## alpha-quartz SiO2 (P3221)
HSE06@PBE results
computed lowest direct bandgap: 7.971 eV
observed: SiO2 (P42/mnm): optical gap = 8.75 eV (single crystal, 290 K, optical absorption threshold)

## MoSeTe3Zr (Pm)
rev-vdW-DF2 results
formation enthalpy: -0.57 eV/atom